Compound	Space group	System	Theory	Remark	Result	experiment
Br₆GeSbTl	P312, no. 149	-	r²SCAN	-	lowest zone-centre optic mode frequency (negative when imaginary) -61.40 cm^-1; average high-frequency dielectric constant 4.702; isotropically averaged refractive index n(λ → ∞) 2.168	-
Li2WOF5	Cm	-	GGA-PBEsol	-	cell volume per atom 10.7 A^3/atom	-
ordered Hg₀.₆Zn₀.₄Te	I4̄m2, no. 119	-	PET-OMAD-S+D3(BJ) (machine-learned potential)	-	heat of formation -0.14 eV per atom	-
ordered Si₀.₅Ge₀.₅	P2₁, no. 4	-	DD-r²SCANH	-	computed smallest valence-to-conduction band gap at the same k-point 1.380 eV	-
PtV₂	Fmmm, no. 69	-	r²SCAN+SOC	-	density of states within about 0.2 eV of the Fermi energy 1.135 states/eV per atom; ⟨v_F⟩ 2.938 10⁵ m/s	-
ordered Zn₀.₇₅Cd₀.₂₅S	P6₃mc, no. 186	-	HSE	-	computed band-gap energy 3.03 eV	Zn0.75Cd0.25S (alloy, P63mc): band gap 3.2 eV (film, optical absorption)
O₈PbSi₂Sn	C2/m, no. 12	-	HSE	-	computed band-gap energy 2.71 eV	-
CuScSe₂	P4̄2₁m, no. 113	at the lattice parameters of ScCuS₂	GGA-PBEsol	-	lowest zone-centre optic mode frequency (negative when imaginary) 69.60 cm^-1	-
BaSrCdB2O6	Cm	-	SevenNet-0 (machine-learned potential)	-	heat of formation -2.51 eV per atom	-
ClF₄NO	I4cm, no. 108	at 1.5 GPa	rVV10	-	computed band-gap energy 2.06 eV	-
In₂S₃Si₂Te₃	Cm, no. 8	-	r²SCAN+D3(BJ)	-	density 4.772 g/cm³; average distance from each atom to its closest neighbor 2.357 Å; a-axis lattice constant 6.676 Å; b 11.47 Å; lattice parameter c 6.955 Å; cell angle beta (conventional cell) 91.78 degrees	-
MgO₄Sn₃	Pmm2, no. 25	-	rVV10	-	heat of formation -1.67 eV per atom	-
CsSnI₃ (cesium tin iodide)	I4/mcm, no. 140	-	HSE	-	lowest zone-centre optic mode frequency (negative when imaginary) -38.23 cm^-1	-
hcp Sc	P63/mmc	-	GGA-PBEsol	-	bulk modulus B 57 GPa	bulk modulus 56.7 GPa (α, hcp, 300 K)
In₆Zr	Fm3̄m, no. 225	-	GGA-PBEsol	-	bulk modulus B 61 GPa	-
As₃LiO₈	C2/m, no. 12	-	r²SCAN+rVV10	-	conduction-band effective mass 0.51 m0	-
Br₄Cs₂Pb	C2/m, no. 12	-1% (010) biaxial strain	r²SCAN	-	lowest zone-centre optic mode frequency (negative when imaginary) 33.35 cm^-1; average high-frequency dielectric constant 3.380; isotropically averaged refractive index n(λ → ∞) 1.838	-
Mn2FePt9	P-3m1	-	optB88-vdW	-	density of states within about 0.4 eV of the Fermi energy 0.798 states/eV per atom; spin polarisation in the vicinity of the Fermi level 1.13 %; maximum atom-resolved spin moment 3.679 μB	-
BSiAsN4	R3	-	PET-OMat-S (machine-learned potential)	-	cell volume per atom 13.2 A^3/atom	-
ordered Si₀.₅Ge₀.₃₇₅Sn₀.₁₂₅	Cm, no. 8	-3% (001) biaxial strain	GGA-PBEsol	-	lowest zone-centre optic mode frequency (negative when imaginary) -34.70 cm^-1	-
BrOSr	C2/m, no. 12	at 1.5 GPa	HISS	-	computed smallest valence-to-conduction band gap at the same k-point 5.629 eV	-
I₆MgRbSb	P312, no. 149	at 2 GPa	BEEF-vdW	-	cell volume per atom 42.0 A^3/atom	-
ordered WS₁.₂Se₀.₈	Cm, no. 8	-	HSE06+D3(BJ)	doubtful	conduction-band effective mass 0.53 m0	-
ordered BeSe₀.₂₅Te₀.₇₅	P4̄m2, no. 115	at 6 GPa	GGA-PBEsol	without LO-TO splitting	highest Γ-point phonon frequency 603 cm^-1	-